Task: estimate the LAK result for magnesium zirconium tin oxide (Mg₄ZrSnO₈) (P2/m, No. 10) (+1.5% biaxial strain in the (001) plane).
Answer: conduction-band effective mass 0.43 m_0

Q: What does PET-OMat-S (machine-learned potential) give for intermetallic Mo₄Re (C2/m, No. 12) (+1% biaxial strain in the (001) plane)?
A: The E_strained − E_unstrained is 3.949 meV/atom and the average in-plane stress (tensile positive) is 4.022 GPa.

Task: estimate the PBE result for WMoO6 (P4mm) (-1.2% biaxial strain in the (001) plane).
Answer: calculated band gap 0.2 eV

Q: What does MACE-MPA-0 (machine-learned potential) give for TaOS (Cmmm, No. 65)?
A: The atomic volume is 15 Å3/atom.

Q: What does LDA give for Pt₃IrGe₂Si₂ (Pm, No. 6)?
A: The DOS within ~0.2 eV of EF is 0.251 states/eV per atom.

Q: What does PBEsol give for Co2OS (P3m1)?
A: The DOS within ~0.2 eV of EF is 0.875 states/eV per atom, the Fermi velocity averaged over the Fermi surface is 2.457 10⁵ m/s, the spin polarization near EF is 3.95 % and the max. atomic spin moment ms is 1.650 μB.

Task: estimate the PBE+D3(BJ) result for indium gallium aluminum oxide (InGaAl₂O₆) (Cm, No. 8) (+1.5% biaxial strain in the (100) plane).
Answer: calculated direct gap Eg,dir 2.887 eV

Q: What does GFN1-xTB (tight binding) give for gallium aluminum arsenide (Ga₂AlAs₃) (P3m1, No. 156) (-0.8% biaxial strain in the (10-10) plane)?
A: The lowest ω_opt(Γ) (< 0 if imaginary) is 42.08 cm^-1.

Q: What does PBEsol give for scandium silver copper chloride (Sc₂AgCuCl₈) (P-4, No. 81) (+3% biaxial strain in the (110) plane)?
A: The calculated band gap is 2.1 eV.

Q: What does PBEsol give for intermetallic RuIrCuAl (P4mm, No. 99)?
A: The atomic volume is 13 Å3/atom.

Task: estimate the rev-vdW-DF2 result for H₁₂CuSnN₂O₆ (P-1, No. 2) (-1.5% biaxial strain in the (100) plane) (remark: doubtful).
Answer: harmonic average of the effective mass of holes over crystal directions 2.921 m_0

Q: What does PET-OMat-S+D3(BJ) (machine-learned potential) give for cadmium chloride (CdCl₂) (R-3m, No. 166) (-1.5% uniaxial strain along [1-100])?
A: The atomic volume is 25 Å3/atom.
Measurements on unstrained CdCl2 (R-3m) find a volume of 24.94 Å³/atom (diffraction).

Task: estimate the PBEsol result for Rb2HgF4 (I4/mmm).
Answer: calculated band gap 1.9 eV

Q: What does PBE give for Tl₂TaNbS₅O (Pmmm, No. 47) (at 3 GPa) (remark: doubtful)?
A: The DOS at the Fermi level is 0.211 states/eV per atom.

Task: estimate the LDA result for Al₂PAs (Pmn2₁, No. 31).
Answer: enthalpy of formation -0.5 eV per atom

Q: What does SevenNet-l3i5+D3(BJ) (machine-learned potential) give for indium aluminum nitride (In₂AlN₃) (Immm, No. 71)?
A: The bulk modulus B is 210 GPa.

Q: What does PBEsol give for scandium indium nitride (ScInN₂) (R-3m, No. 166) (+2.4% biaxial strain in the (0001) plane)?
A: The E_strained − E_unstrained is 17.47 meV/atom and the average in-plane stress (tensile positive) is 9.634 GPa.

Q: What does LDA give for a freestanding sheet of hafnium platinum tin sulfide (Hf₂PtSnS₈)?
A: The EA is 5.6 eV.

Q: What does LDA give for HfTiS4 (P2/m) (remark: doubtful: it includes the strain energy of another functional's geometry)?
A: The enthalpy of formation is -1.6 eV per atom.

Task: estimate the PBEsol result for In₅Sb₄Bi (Imm2, No. 44).
Answer: atomic volume 35 Å3/atom

Task: estimate the MACE-MPA-0 (machine-learned potential) result for PdNiAu2Sn4 (P-3m1).
Answer: bulk modulus B 85 GPa

Task: estimate the PET-MAD-S 1.6+D3(BJ) (machine-learned potential) result for indium gallium aluminum nitride (In₂GaAl₃N₆) (P31m, No. 157) (P31m order with 33% unlike pairs).
Answer: atomic volume 12 Å3/atom

Q: What does PET-OMat-S (machine-learned potential) give for intermetallic LiPd₂Sn (Fm-3m, No. 225)?
A: The bulk modulus B is 106 GPa.

Q: What does GFN1-xTB (tight binding) give for GaB3N4 (Imm2) (at 3 GPa)?
A: The atomic volume is 10 Å3/atom.

Task: estimate the PBEsol result for Ga2ScBN4 (Cm).
Answer: enthalpy of formation -0.7 eV per atom

Q: What does HSE06 give for potassium rubidium chromium oxide (KRbCr₂O₃) (R-3m, No. 166) (at 3 GPa)?
A: The calculated band gap is 0.0 eV.

Task: estimate the GW (G₀W₀@PBE) result for ZnSiN₂ (R-3m, No. 166).
Answer: calculated direct gap Eg,dir 4.038 eV

Task: estimate the GFN1-xTB (tight binding) result for 4H-Ag (P63/mmc) (remark: without LO-TO splitting).
Answer: highest-frequency Γ mode without LO–TO splitting 165 cm^-1

Task: estimate the GW (G₀W₀@PBE) result for LiNO₃ (R3m, No. 160).
Answer: calculated band gap 6.8 eV

Task: estimate the PBE result for defect chalcopyrite CdGa₂Se₄ (I-4, No. 82) (-1.5% biaxial strain in the (001) plane, other dimensions held).
Answer: harmonic average of the effective mass of holes over crystal directions 0.293 m_0, E_strained − E_unstrained 3.076 meV/atom and average in-plane stress (tensile positive) -1.085 GPa

Task: estimate the SevenNet-l3i5 (machine-learned potential) result for lead zirconium titanium oxide (Pb₂ZrTiO₆) (P4/mmm, No. 123) (at 12 GPa).
Answer: atomic volume 13 Å3/atom

Task: estimate the r2SCAN result for Cd3HgZnSe5 (Cm) (Cm order with 67% unlike pairs).
Answer: energy relative to the Cm ordering with 33% unlike pairs 0.739 meV/atom